Simulation summary

1. mercury(I) fluoride (HgF) (space group No. 139): RS-DDH calculated minimum direct energy gap 4.085 eV
2. germanium diselenide (GeSe₂) (space group No. 122), at 4 GPa: r²SCANh calculated minimum direct energy gap 2.623 eV [observed: GeSe2 (P21/c) at ambient pressure: band gap = 2.74 eV (at an unstated temperature)]
3. SnHg3S4 (space group P-43m): BLYP calculated minimum direct energy gap 0.952 eV
4. LaTlSeTe (space group No. 160): DSH calculated minimum direct energy gap 2.738 eV
5. MeCN (C₂H₃N) (space group No. 14), at 1.5 GPa: DD-r²SCANH calculated minimum direct energy gap 10.45 eV
6. high quartz (silicon dioxide): M05-2X calculated minimum direct energy gap 10.93 eV [observed: SiO2 (P42/mnm): optical gap = 8.75 eV (single crystal, 290 K, optical absorption threshold)]
7. Zn₂Hf₇O₁₆ (space group No. 148): HSE06 hybrid DFT calculated minimum direct energy gap 4.898 eV
8. Ca₂TeF₂ (space group No. 164), -0.5% biaxial strain in the (11-20) plane: AM05 calculated minimum direct energy gap 1.739 eV
9. Mg₃Hg₃Se₄Te₂ (space group No. 156): r2SCAN meta-GGA (remark: doubtful: the gap is so narrow that the bands may be crossed or inverted) calculated minimum direct energy gap 0.044 eV
10. LiNbRuPb (space group No. 216): r²SCANh calculated minimum direct energy gap 1.750 eV
11. TaF3Br (space group C2/m): evGW0@r²SCAN calculated minimum direct energy gap 4.851 eV
12. In₃ScO₆ (space group No. 148), +3.6% shear strain between [11-20] and [0001]: TASK calculated minimum direct energy gap 3.646 eV
13. TlOI (space group No. 59): r²SCAN-L (remark: doubtful: the gap is so narrow that the bands may be crossed or inverted) calculated minimum direct energy gap 0.258 eV
14. diphosphorus trisulfide (P₂S₃) (space group No. 14), on the lattice of As2S3: HSE06+D3(BJ) calculated minimum direct energy gap 3.105 eV
15. SrTiN₂O₈ (space group No. 15), -1.2% biaxial strain in the (100) plane: HSE06 hybrid DFT calculated minimum direct energy gap 3.793 eV
16. CaIn₂SiO₆ (space group No. 9): mBJ calculated minimum direct energy gap 3.998 eV
17. MgCdS2 (space group P-4m2): DD-RSH-CAM calculated minimum direct energy gap 3.906 eV
18. Cd3Y2O6 (space group R3m): rMS-RPBEl calculated minimum direct energy gap 1.251 eV
19. Pb₃CdSe₂Te₂ (space group No. 166), -0.75% biaxial strain in the (11-20) plane: r2SCAN meta-GGA calculated minimum direct energy gap 1.057 eV
20. TeP₂O₆F₂ (space group No. 147): HSE06+D3 calculated minimum direct energy gap 5.134 eV
21. Pb₆S₂SeTe₃ (space group No. 12), -0.75% biaxial strain in the (001) plane: HSE06 hybrid DFT calculated minimum direct energy gap 1.040 eV, median energy of optical excitations 2.786 eV
22. Cs₂SrClI₃ (space group No. 71): HSE06 hybrid DFT calculated minimum direct energy gap 4.864 eV
23. Mg3Al2P4 (space group C2/c): r²SCAN+rVV10 calculated minimum direct energy gap 1.869 eV
24. ZnBAsO₅ (space group No. 152): DFT (PBEsol) calculated minimum direct energy gap 1.710 eV